First-principles data

DFT-PBE run on InGaAsP (space group Pmc21, No. 26) finished: density = 4.827 g/cm³, mean distance to the nearest neighbour = 2.461 Å, lattice constant a = 4.128 Å, lattice constant b = 7.154 Å, lattice constant c = 6.767 Å, mean distance from P to its 4 nearest neighbours = 2.482 Å
DFT-PBE run on MgCd2ZnSO3 (space group Pm, No. 6) finished: density = 4.794 g/cm³, mean distance to the nearest neighbour = 2.114 Å, lattice constant a = 6.218 Å, lattice constant b = 3.540 Å, lattice constant c = 6.290 Å, β of the conventional cell = 99.24 °
DFT-PBEsol run on AsPNb2O8 (space group Pc, No. 7) finished: density = 4.477 g/cm³, mean distance to the nearest neighbour = 1.788 Å, lattice constant a = 4.894 Å, lattice constant b = 5.409 Å, lattice constant c = 12.73 Å, β of the conventional cell = 112.5 °
DFT-r2SCAN run on SnPbGe6Te8 (space group Cm, No. 8) finished: density = 6.253 g/cm³, mean distance to the nearest neighbour = 2.841 Å, lattice constant a = 28.23 Å, lattice constant b = 4.266 Å, lattice constant c = 7.871 Å, β of the conventional cell = 92.95 °
DFT-PBE run on NbVO5 (space group Pmc21) finished: density = 3.300 g/cm³, mean distance to the nearest neighbour = 1.784 Å, lattice constant a = 3.443 Å, lattice constant b = 5.491 Å, lattice constant c = 11.92 Å, mean distance from Nb to its 5 nearest neighbours = 1.951 Å
rev-vdW-DF2 run on 2H-WSe2 (space group P63/mmc) (remark: doubtful) finished: density = 9.171 g/cm³ [measured: density = 9.2 g/cm³]
DFT-PBE run on AlIn3N4 (space group P3m1, No. 156) finished: density = 6.044 g/cm³, mean distance to the nearest neighbour = 2.070 Å, lattice constant a = 3.462 Å, lattice constant c = 11.31 Å, mean distance from Al to its 4 nearest neighbours = 2.018 Å, mean distance from In to its 4 nearest neighbours = 2.158 Å
DFT-PBEsol run on Si2CSn (space group I-42d, No. 122) finished: density = 4.649 g/cm³, mean distance to the nearest neighbour = 2.104 Å, lattice constant a = 5.234 Å, lattice constant c = 9.748 Å, mean distance from Sn to its 4 nearest neighbours = 2.562 Å
DFT-PBE run on KNa3Se2 (space group C2/m) finished: density = 2.439 g/cm³, mean distance to the nearest neighbour = 2.935 Å, lattice constant a = 17.54 Å, lattice constant b = 4.608 Å, lattice constant c = 10.58 Å, β of the conventional cell = 122.1 °
DFT-PBE run on InGa3As2Sb2 (space group P3m1, No. 156) finished: density = 5.241 g/cm³, mean distance to the nearest neighbour = 2.600 Å, lattice constant a = 4.292 Å, lattice constant c = 14.25 Å, mean distance from Ga to its 4 nearest neighbours = 2.616 Å, mean distance from In to its 4 nearest neighbours = 2.741 Å
DFT-r2SCAN run on Ga2PN (space group C2/m) finished: density = 4.896 g/cm³, mean distance to the nearest neighbour = 1.901 Å, lattice constant a = 12.00 Å, lattice constant b = 3.520 Å, lattice constant c = 6.023 Å, β of the conventional cell = 100.6 °
DFT-PBEsol run on InGaAl4P6 (space group P3m1, No. 156) finished: density = 3.126 g/cm³, mean distance to the nearest neighbour = 2.374 Å, lattice constant a = 3.911 Å, lattice constant c = 19.18 Å, mean distance from Ga to its 4 nearest neighbours = 2.379 Å, mean distance from In to its 4 nearest neighbours = 2.488 Å
DFT-PBEsol run on CsNbWO6 (space group Imma) finished: density = 5.990 g/cm³, mean distance to the nearest neighbour = 2.060 Å, lattice constant a = 7.305 Å, lattice constant b = 7.375 Å, lattice constant c = 10.41 Å, mean distance from Nb to its 6 nearest neighbours = 1.973 Å
DFT-r2SCAN run on Sn3PbGe4Si4 (space group Cm, No. 8) finished: density = 5.167 g/cm³, mean distance to the nearest neighbour = 2.473 Å, lattice constant a = 13.82 Å, lattice constant b = 4.179 Å, lattice constant c = 11.89 Å, β of the conventional cell = 115.3 °
DFT-PBE run on ZrPtSiGe (space group Pmn21, No. 31) finished: density = 9.236 g/cm³, mean distance to the nearest neighbour = 2.568 Å, lattice constant a = 4.050 Å, lattice constant b = 6.177 Å, lattice constant c = 5.563 Å, mean distance from Si to its 10 nearest neighbours = 2.831 Å
DFT-PBEsol run on ZnCdGe2P4 (space group I-4) finished: density = 4.426 g/cm³, mean distance to the nearest neighbour = 2.363 Å, lattice constant a = 5.566 Å, lattice constant c = 10.83 Å, mean distance from Cd to its 4 nearest neighbours = 2.506 Å, mean distance from Zn to its 4 nearest neighbours = 2.370 Å
r2SCAN+D3(BJ) run on α-beryllium chloride (space group Ibam, No. 72) finished: density = 2.049 g/cm³, mean distance to the nearest neighbour = 2.026 Å, lattice constant b = 9.684 Å, lattice constant c = 5.201 Å, mean distance from Cl to its 2 nearest neighbours = 2.026 Å [measured: density = 1.9 g/cm³ (orthorhombic), a = 5.285, b = 9.807, c = 5.227 Å (diffraction, on the paper's own axes)]
DFT-r2SCAN run on Zr3SiO8 (space group P2/m, No. 10) finished: density = 5.124 g/cm³, mean distance to the nearest neighbour = 1.958 Å, lattice constant a = 4.678 Å, lattice constant b = 3.155 Å, lattice constant c = 9.440 Å, β of the conventional cell = 91.59 °
DFT-PBE run on GaAl5PSb5 (space group Pm, No. 6) finished: density = 4.109 g/cm³, mean distance to the nearest neighbour = 2.590 Å, lattice constant a = 7.479 Å, lattice constant b = 4.318 Å, lattice constant c = 10.56 Å, β of the conventional cell = 90.03 °
DFT-r2SCAN run on TaNbAsP (space group Cm, No. 8) finished: density = 9.468 g/cm³, mean distance to the nearest neighbour = 2.557 Å, lattice constant a = 12.09 Å, lattice constant b = 3.377 Å, lattice constant c = 10.21 Å, β of the conventional cell = 106.5 °
DFT-PBEsol run on CoNi3HfZrSi4 (space group P2, No. 3) finished: density = 7.727 g/cm³, mean distance to the nearest neighbour = 2.360 Å, lattice constant a = 5.245 Å, lattice constant b = 5.243 Å, lattice constant c = 5.489 Å, β of the conventional cell = 118.5 °
DFT-r2SCAN run on Al2TaNbO8 (space group Cm, No. 8) finished: density = 5.303 g/cm³, mean distance to the nearest neighbour = 1.830 Å, lattice constant a = 16.07 Å, lattice constant b = 3.585 Å, lattice constant c = 4.955 Å, β of the conventional cell = 90.05 °
DFT-PBEsol run on BaSrCaReS6 (space group I-4, No. 82) finished: density = 4.591 g/cm³, mean distance to the nearest neighbour = 2.523 Å, lattice constant a = 6.733 Å, lattice constant c = 10.27 Å, mean distance from Ba to its 8 nearest neighbours = 3.277 Å, mean distance from Sr to its 8 nearest neighbours = 3.163 Å
DFT-PBEsol run on Hf5ScFeSb2 (space group Amm2, No. 38) finished: density = 11.33 g/cm³, mean distance to the nearest neighbour = 2.735 Å, lattice constant a = 3.591 Å, lattice constant b = 13.37 Å, lattice constant c = 7.554 Å, mean distance from Sc to its 2 nearest neighbours = 2.724 Å